Calculations on LaMg2I7 in No. 12 with HSE06+D3 yield a calculated bandgap of 2.59 eV.
With hybrid DFT (HSE06), we obtain for CaSnN2 in No. 194 a calculated bandgap of 2.74 eV. In the lab, CaSnN2 (R-3m) shows a band gap of 2.3 eV (UV-vis diffuse reflectance).
With DFT (r2SCAN), we obtain for La4Si3 in No. 220 a calculated bandgap of 0.00 eV.
With hybrid DFT (HSE06), we obtain for Sr3YSbTe3 in No. 123 a calculated bandgap of 0.71 eV.
With DFT (r2SCAN), we obtain for ordered Sr0.5Ca0.5As in No. 194 a calculated bandgap of 0.09 eV.
Calculations on Tl2NiMnO6 in No. 146 with hybrid DFT (HSE06) yield a calculated bandgap of 2.06 eV.
With HSE06+D3, we obtain for Zn2H3(BF4) in No. 31 a calculated bandgap of 5.65 eV.
With hybrid DFT (HSE06), we obtain for Ag2CdI4 (silver cadmium iodide) in No. 82 a calculated bandgap of 2.86 eV.